Simulation summary

1. NbV₂TiO₈ in Cmmm: DFT (r2SCAN) mean atomic volume 11 Å^3/atom
2. SrHfSe3 in P4mm: DFT-PBEsol formation energy from the elements -1.4 eV per atom
3. SiC₃O₈ in P3m1: HSE06@PBE theoretical lowest direct bandgap 4.197 eV
4. SnO in Pmn21, at 3 GPa: SCAN theoretical lowest direct bandgap 2.022 eV [lab value: SnO (P4/nmm) at ambient pressure: smallest direct gap 2.27 eV]
5. ZnMgLi₄SiGeO₈ in Pm, at 4.5 GPa: DFT-PBEsol lattice constant a 4.880 Å, lattice constant b 6.131 Å, cell parameter along the c axis 5.338 Å, ρ 3.599 g/cm3, average nearest-neighbor distance 1.778 Å, shortest Ge nearest-neighbour distance 1.751 Å
6. PbHgS2 in R3m: GLLB-SC theoretical lowest direct bandgap 1.866 eV
7. Mn₂Sb₂Te₅ in P3̄m1, +1.5% shear strain between [1-100] and [0001]: HSEsol largest single-site spin moment (m_max) 4.485 μB
8. NbSiO₄ in P2: DFT (r2SCAN) (remark: doubtful) DOS near E_F (about ±0.4 eV) 0.345 states/eV per atom
9. wurtzite cadmium oxide: SCAN mean atomic volume 16 Å^3/atom [lab value: CdO (Fm-3m): volume 12.94 Å³/atom (diffraction)]
10. TiWHf₂O₈ in Cmm2, -3.6% uniaxial strain along [001]: SCAN magnetization M 0.1 Bohr magnetons per atom
11. GeSiO4 in Pc, +1% uniaxial strain along [010]: DFT-PBEsol average electron effective mass 0.61 m₀
12. Mn2PCl in P4mm: DFT-PBE magnetization M 0.0 Bohr magnetons per atom
13. Sn₃C₂Ge in P3m1, at 6 GPa: r2SCAN+rVV10 lattice constant a 3.485 Å, cell parameter along the c axis 20.98 Å, ρ 6.814 g/cm3, average nearest-neighbor distance 2.288 Å, shortest C nearest-neighbour distance 2.141 Å, largest C–ligand distance in the first coordination shell 2.162 Å
14. Ga₃PAs₂ in P3m1, +1.5% biaxial strain in the (0001) plane, other dimensions held: SevenNet-0 (machine-learned potential) (remark: without LO-TO splitting) highest Γ-point phonon frequency 333 1/cm
15. Sn₂NiCu₃Ag₂ in Pm, -3% uniaxial strain along [010]: DFT-PBE DOS near E_F (about ±0.2 eV) 0.399 states/eV per atom, strain energy E_s 3.166 meV atom⁻¹, uniaxial normal stress (compression negative) -2.198 GPa
16. TaWS2Se2 in P3m1: r2SCAN+rVV10 DOS near E_F (about ±0.2 eV) 0.406 states/eV per atom
17. magnesium metagermanate ilmenite, at 2.5 GPa: DFT (r2SCAN) mean atomic volume 10 Å^3/atom [lab value: MgGeO3 (R-3) at ambient pressure: volume 9.67 Å³/atom (diffraction)]
18. L12 Pt₃Ag in Pm3̄m: DFT (LDA) mean atomic volume 15 Å^3/atom [lab value: volume 14.83 Å³/atom (diffraction)]
19. ScBi2FeO6 in C2/m: DFT-PBE DOS near E_F (about ±0.2 eV) 0.420 states/eV per atom, spin polarization P close to the Fermi level -75.78 %, largest single-site spin moment (m_max) 2.329 μB
20. copper indium telluride in C2/m, +0.5% biaxial strain in the (100) plane: PBE+D4 mean atomic volume 25 Å^3/atom [lab value: unstrained CuInTe2 (I-42d): volume 29.33 Å³/atom (diffraction)]
21. CuScSe2 in I-42d: PET-OMat-S (machine-learned potential) elastic stiffness c44 11.79 GPa, Poisson's ratio from the Hill-averaged bulk and shear moduli 0.422, aggregate compressional wave velocity V_P 3.967 km s⁻¹, polycrystalline transverse sound velocity 1.454 km s⁻¹, Θ_D (elastic) 168.9 K
22. WMoSe4 in P-6m2, +2.4% biaxial strain in the (0001) plane: PBE+D3(BJ) average electron effective mass 0.73 m₀
23. NbP in P-6m2: DFT (LDA) DOS near E_F (about ±0.2 eV) 0.259 states/eV per atom, mean carrier speed at the Fermi energy 3.278 10⁵ m/s, ΔE (vs. I41md phase) 11.06 meV atom⁻¹
24. TiZrNbO₆ in P3m1: DFT-PBE DOS near E_F (about ±0.2 eV) 0.496 states/eV per atom, spin polarization P close to the Fermi level 99.31 %, largest single-site spin moment (m_max) 0.503 μB